We ran r2SCAN on W2ZnO4 (Fd-3m) (-0.75% biaxial strain in the (111) plane) (remark: without LO-TO splitting) and found that its maximum zone-center phonon frequency (no LO-TO splitting) is 759 cm^-1.
We ran HSE06 on CuGaAl (F-43m) (remark: without LO-TO splitting) and found that its maximum zone-center phonon frequency (no LO-TO splitting) is 256 cm^-1.
When monoclinic ordered Hg0.5Zn0.5S (Cm) is calculated with Stillinger-Weber (force field) (remark: without LO-TO splitting), the maximum zone-center phonon frequency (no LO-TO splitting) is 448 cm^-1.
We ran PET-OMAD-S (machine-learned potential) on orthorhombic Sr-Ag-In compound SrAgIn (Imm2) (-1.5% biaxial strain in the (001) plane) (remark: without LO-TO splitting) and found that its maximum zone-center phonon frequency (no LO-TO splitting) is 141 cm^-1.
When tetragonal strontium nickel zinc germanide (SrNiZnGe2) (I4mm) is calculated with PBEsol (remark: without LO-TO splitting), the maximum zone-center phonon frequency (no LO-TO splitting) is 249 cm^-1.
We ran HSE06 on VRu2Zn (P4/mmm) (-1% uniaxial strain along [110]) (remark: without LO-TO splitting) and found that its maximum zone-center phonon frequency (no LO-TO splitting) is 301 cm^-1.
We ran MACE-MPA-0+D3(BJ) (machine-learned potential) on hexagonal ZnBaOSe (P6_3mc) (remark: without LO-TO splitting) and found that its maximum zone-center phonon frequency (no LO-TO splitting) is 596 cm^-1.
When tetragonal sodium bismuth tungsten oxide (NaBiW2O8) (I-4) is calculated with PBEsol (remark: without LO-TO splitting), the maximum zone-center phonon frequency (no LO-TO splitting) is 898 cm^-1. Experimentally, NaBiW2O8 (alloy, I41/a) has a highest zone-centre phonon of 910 cm⁻¹ (Raman).